First-principles data

crystal; symmetry; case; method; result; expt.
tetragonal CuInTi2; I4/mmm; -; MACE-MPA-0 (machine-learned potential); "elastic tensor component C44 89.48 GPa; Poisson's ratio (Hill) 0.323; longitudinal sound speed in the polycrystalline material 4.889 km s⁻¹; transverse acoustic velocity vT in polycrystalline form 2.500 km s⁻¹; Debye temperature from elastic constants 324.4 K"; -
B2 W0.5Mo0.5; Pm-3m; -; PBEsol; "elastic tensor component C44 130.1 GPa; Poisson's ratio (Hill) 0.296; longitudinal sound speed in the polycrystalline material 5.764 km s⁻¹; transverse acoustic velocity vT in polycrystalline form 3.105 km s⁻¹; Debye temperature from elastic constants 413.7 K"; -
body-centered cubic Mo; -; at 5 GPa; PBEsol; "elastic tensor component C44 112.2 GPa; Poisson's ratio (Hill) 0.310; longitudinal sound speed in the polycrystalline material 6.713 km s⁻¹; transverse acoustic velocity vT in polycrystalline form 3.523 km s⁻¹; Debye temperature from elastic constants 475.4 K"; "Mo (Im-3m) at ambient pressure: Poisson's ratio = 0.31 (polycrystal, arc-cast), transverse speed of sound = 3.35 km/s (polycrystal, 295 K), Debye temperature = 470 K (calorimetric, limit at 0 K); Mo (bcc, Im-3m) at ambient pressure: C44 = 109.2 GPa (298 K), longitudinal speed of sound = 6250 m/s"
tetragonal HgSSe2Zn2; I-4m2; -; Stillinger-Weber (force field); "elastic tensor component C44 35.02 GPa; Poisson's ratio (Hill) 0.325; longitudinal sound speed in the polycrystalline material 4.139 km s⁻¹; transverse acoustic velocity vT in polycrystalline form 2.105 km s⁻¹; Debye temperature from elastic constants 245.1 K"; -
tetragonal ordered Hf0.5Zr0.5B; P4/mmm; -; MACE-MPA-0 (machine-learned potential); "elastic tensor component C44 51.04 GPa; Poisson's ratio (Hill) 0.280; longitudinal sound speed in the polycrystalline material 5.650 km s⁻¹; transverse acoustic velocity vT in polycrystalline form 3.124 km s⁻¹; Debye temperature from elastic constants 424.2 K"; -
rhombohedral ordered Hg0.5Zn0.5S; R3m; -; PET-OMAD-S (machine-learned potential); "elastic tensor component C44 21.06 GPa; Poisson's ratio (Hill) 0.345; longitudinal sound speed in the polycrystalline material 3.924 km s⁻¹; transverse acoustic velocity vT in polycrystalline form 1.909 km s⁻¹; Debye temperature from elastic constants 227.6 K"; -
zircon-type O4VY; -; -; PET-OMAD-S (machine-learned potential); "elastic tensor component C44 43.22 GPa; Poisson's ratio (Hill) 0.335; longitudinal sound speed in the polycrystalline material 6.814 km s⁻¹; transverse acoustic velocity vT in polycrystalline form 3.397 km s⁻¹; Debye temperature from elastic constants 480.9 K"; "C44 = 48.3 GPa; O4VY (I41/amd): Poisson's ratio = 0.33 (single crystal, Nd-doped)"
tetragonal ordered Al0.5Ga0.5P; P-4m2; -; PET-OMAD-S (machine-learned potential); "elastic tensor component C44 56.50 GPa; Poisson's ratio (Hill) 0.271; estimated Vickers hardness (empirical correlation) 6.574 GPa; longitudinal sound speed in the polycrystalline material 6.537 km s⁻¹; transverse acoustic velocity vT in polycrystalline form 3.663 km s⁻¹; Debye temperature from elastic constants 444.9 K"; -
magnesite (MgCO3); R-3c; -; PET-OMAD-S (machine-learned potential); "elastic tensor component C44 57.26 GPa; Poisson's ratio (Hill) 0.231; longitudinal sound speed in the polycrystalline material 8.291 km s⁻¹; transverse acoustic velocity vT in polycrystalline form 4.907 km s⁻¹; Debye temperature from elastic constants 769.3 K"; C44 = 54.8 GPa (magnesite), Poisson's ratio = 0.247 (magnesite), longitudinal speed of sound = 8.2 km/s (magnesite), transverse speed of sound = 4.75 km/s (magnesite), Debye temperature = 746.8 K (single crystal, 298 K, from elastic constants, Hill average from single-crystal elastic constants, ultrasonic pulse)
trigonal AgCuSn2; P-3m1; -; MACE-MPA-0 (machine-learned potential); "elastic tensor component C44 23.14 GPa; Poisson's ratio (Hill) 0.356; longitudinal sound speed in the polycrystalline material 3.216 km s⁻¹; transverse acoustic velocity vT in polycrystalline form 1.522 km s⁻¹; Debye temperature from elastic constants 182.7 K"; -
ZrSiC2; P3m1; -; PET-OMat-S (machine-learned potential); "elastic tensor component C44 39.36 GPa; Poisson's ratio (Hill) 0.341; longitudinal sound speed in the polycrystalline material 7.353 km s⁻¹; transverse acoustic velocity vT in polycrystalline form 3.615 km s⁻¹; Debye temperature from elastic constants 506.5 K"; -
hexagonal AsBGaN; P-6m2; -; PBE+D3(BJ); "elastic tensor component C44 6.84 GPa; Poisson's ratio (Hill) 0.258"; -
trigonal AlGaInP3; P3m1; -; PET-OMat-S (machine-learned potential); "elastic tensor component C44 35.76 GPa; Poisson's ratio (Hill) 0.262; estimated Vickers hardness (empirical correlation) 6.054 GPa; longitudinal sound speed in the polycrystalline material 5.783 km s⁻¹; transverse acoustic velocity vT in polycrystalline form 3.282 km s⁻¹; Debye temperature from elastic constants 384.1 K"; -
trigonal AlIn2Sb3; P3m1; -; PET-OMAD-S (machine-learned potential); "elastic tensor component C44 21.25 GPa; Poisson's ratio (Hill) 0.276; estimated Vickers hardness (empirical correlation) 3.634 GPa; longitudinal sound speed in the polycrystalline material 3.841 km s⁻¹; transverse acoustic velocity vT in polycrystalline form 2.137 km s⁻¹; Debye temperature from elastic constants 221.7 K"; -
NaN3; R-3m; -; SevenNet-l3i5+D3(BJ) (machine-learned potential); "elastic tensor component C44 2.75 GPa; Poisson's ratio (Hill) 0.396; longitudinal sound speed in the polycrystalline material 4.730 km s⁻¹; transverse acoustic velocity vT in polycrystalline form 1.965 km s⁻¹; Debye temperature from elastic constants 271.6 K"; -
tetragonal CuRuTi2; P4mm; -; PET-OMAD-S (machine-learned potential); "elastic tensor component C44 86.09 GPa; Poisson's ratio (Hill) 0.306; longitudinal sound speed in the polycrystalline material 5.720 km s⁻¹; transverse acoustic velocity vT in polycrystalline form 3.024 km s⁻¹; Debye temperature from elastic constants 417.1 K"; -